Q: What does r²SCAN give for Pb3SnRu2O9 (space group P4/mmm)?
A: The magnetic moment is 0.3 Bohr magnetons per atom.

Task: estimate the PBE+U result for the potassium nickel vanadium oxide K<sub>3</sub>NiV<sub>2</sub>O<sub>8</sub> (space group P-3m1).
Answer: magnetic moment 0.2 Bohr magnetons per atom

Task: estimate the LDA result for SmAuSi (space group P4/nmm).
Answer: magnetic moment 2.0 Bohr magnetons per atom

Task: estimate the GGA-PBEsol result for the lithium cobalt carbide LiCo<sub>3</sub>C (space group Pm-3m) (moments aligned ferromagnetically).
Answer: magnetic moment 0.4 Bohr magnetons per atom

Task: estimate the r²SCAN result for NiPS<sub>3</sub> (space group C2/m) (ε<sub>biax</sub> = -0.5% in the (001) plane).
Answer: magnetic moment 0.0 Bohr magnetons per atom

Task: estimate the GGA-PBEsol result for cubic perovskite BaVO<sub>3</sub> (remark: doubtful).
Answer: magnetic moment 0.1 Bohr magnetons per atom

Q: What does LDA (VWN) give for the vanadium tin telluride VSnTe<sub>4</sub> (space group P2/m)?
A: The magnetic moment is 0.0 Bohr magnetons per atom.

Q: What does r²SCAN give for the magnesium cobalt bismuth oxide Mg<sub>2</sub>CoBiO<sub>6</sub> (space group Cmcm)?
A: The magnetic moment is 0.0 Bohr magnetons per atom.

Task: estimate the r²SCAN result for the holmium silver sulfide HoAgS<sub>2</sub> (space group I4<sub>1</sub>/amd).
Answer: magnetic moment 1.0 Bohr magnetons per atom

Q: What does WC give for KFeSSe (space group Cc) (remark: not the ground state)?
A: The magnetic moment is 0.7 Bohr magnetons per atom.

Task: estimate the GGA-PBE result for intermetallic Zr<sub>5</sub>FeSn<sub>3</sub> (space group P6<sub>3</sub>/mcm).
Answer: magnetic moment 0.0 Bohr magnetons per atom

Task: estimate the GGA-PBE result for the manganese nickel cobalt boride MnNi<sub>2</sub>CoB<sub>2</sub> (space group Cm).
Answer: magnetic moment 0.6 Bohr magnetons per atom

Q: What does GGA-PBEsol give for siderite (FeCO3) (space group R-3c) (spins alternating (0001) planes)?
A: The magnetic moment is 0.0 Bohr magnetons per atom.

Q: What does r²SCAN give for FeInF5 (space group Cmcm)?
A: The magnetic moment is 0.0 Bohr magnetons per atom.

Q: What does GGA-PBE give for cubic perovskite SrVO<sub>3</sub> (ε<sub>biax</sub> = -0.5% in the (110) plane) (remark: doubtful)?
A: The magnetic moment is 0.1 Bohr magnetons per atom.

Task: estimate the WC result for L12 Fe3Al (space group Pm-3m) (spins alternating (111) planes).
Answer: magnetic moment 0.0 Bohr magnetons per atom
When Fe3Al (Fm-3m) is measured, the saturation moment per atom is 1.3 μB.

Q: What does PBE+U give for EuCo9Si4 (space group I4/mcm)?
A: The magnetic moment is 0.1 Bohr magnetons per atom.

Q: What does LDA give for intermetallic MnFePd<sub>3</sub>Ni<sub>3</sub> (space group P4mm) (ε<sub>biax</sub> = -0.5% in the (001) plane)?
A: The magnetic moment is 1.1 Bohr magnetons per atom.

Task: estimate the LDA result for FeCoSn2 (space group P2/m).
Answer: magnetic moment 0.3 Bohr magnetons per atom

Q: What does GGA-PBE give for the yttrium titanium oxide YTiO<sub>3</sub> (space group P6<sub>3</sub>/mmc)?
A: The magnetic moment is 0.1 Bohr magnetons per atom.
Experiment gives YTiO3 (orthorhombic GdFeO3-type perovskite, Pnma) a saturation moment per atom of 0.16 μB (single crystal, magnetometry).

Task: estimate the LAK result for ThCr2Si2-type BaCo<sub>2</sub>As<sub>2</sub> (antiferromagnetic order between adjacent (100) planes).
Answer: magnetic moment 0.0 Bohr magnetons per atom

Q: What does GGA-PBE give for intermetallic Cr<sub>4</sub>Ru<sub>3</sub>CoPb<sub>4</sub> (space group Imm2)?
A: The magnetic moment is 0.2 Bohr magnetons per atom.

Task: estimate the LDA result for HFeO2 (space group Cmcm).
Answer: magnetic moment 0.2 Bohr magnetons per atom

Task: estimate the RPBE result for Heusler Ru<sub>2</sub>FeSi.
Answer: magnetic moment 1.0 Bohr magnetons per atom